At the r²SCAN level, MnAgAl₂ intermetallic [#123] shows a nearest-neighbour bond length d(Mn–Al) of 2.64 Å and a nearest-neighbour Ag–Ag distance of 2.83 Å.
According to r²SCAN, the lanthanum platinum aluminum germanide LaPtAl₂Ge [#107] (remark: metallic, and in good metals electrons carry most of the heat) has a bulk modulus divided by modulus of rigidity of 1.73, a longitudinal wave velocity of 4.85 km s⁻¹, a transverse acoustic velocity of 2.77 km s⁻¹, an average sound velocity of 3.08 km s⁻¹, a Debye temperature of 338 K and a κ_min of 0.78 W/(m·K).
According to r²SCAN+U shifted to the HSE06 gap, F₄GeMn [#15] has a nb(589 nm) of 1.70, a refractive index at 589 nm at 19° to the c axis of 1.71 and a refractive index at 589 nm in a direction 59° from the a axis of 1.73.
According to r²SCAN, the gadolinium nickel arsenide GdNi₂As₂ [#139] (remark: metallic, and in good metals electrons carry most of the heat) has a bulk modulus divided by modulus of rigidity of 2.61, a longitudinal wave velocity of 4.60 km s⁻¹, a transverse acoustic velocity of 2.32 km s⁻¹, an average sound velocity of 2.60 km s⁻¹, a Debye temperature of 306 K and a κ_min of 0.81 W/(m·K).
At the r²SCAN level, Y₃RuPd₂ intermetallic [#123] shows an imaginary part of the interband dielectric function at 3 eV of 7.4 and an imaginary part of the interband dielectric function at 5 eV of 8.4.
According to r²SCAN, ScInAl [P-6m2] has a volume of 20.3 Å^3/atom.
At the r²SCAN level, Ir2Cd3H12 [P1] shows an average electron effective mass of 0.79 m0.
According to r²SCAN, Ca₄PdIn₃ intermetallic [#123] has an intraband plasma frequency of 5.78 eV, a √⟨v_F²⟩ of 8.40 ×10⁵ m/s, a product of electrical resistivity ρ and carrier mean free path λ of 13.2 ×10⁻¹⁶ Ω m², a min. plasma freq. of 5.76 eV, a plasma frequency along the direction where it is highest of 5.82 eV and a ρλ along the most favorable axis of 12.5 ×10⁻¹⁶ Ω m².
According to r²SCAN, the uranium rhenium carbide U₅Re₃C₈ [#127] has a volume of 13.3 Å^3/atom. Measurements on it find a volume of 13.21 Å³/atom (diffraction).
At the r²SCAN level, ScAu₄Zn₃ intermetallic [#123] shows an ε′(633 nm) of -9.7 and an ε2 at 633 nm of 14.
At the r²SCAN level, Mg₃Au₄In intermetallic [#123] shows an imaginary part of the interband dielectric function at 0.5 eV of 79, an imaginary part of the interband dielectric function at 0.75 eV of 44, an imaginary part of the interband dielectric function at 1 eV of 30, an imaginary part of the interband dielectric function at 1.25 eV of 36, an imaginary part of the interband dielectric function at 1.5 eV of 39 and an imaginary part of the interband dielectric function at 2 eV of 16.
At the HSE level, ClO₄RbSZn [#14] shows a calculated energy band gap of 6.56 eV.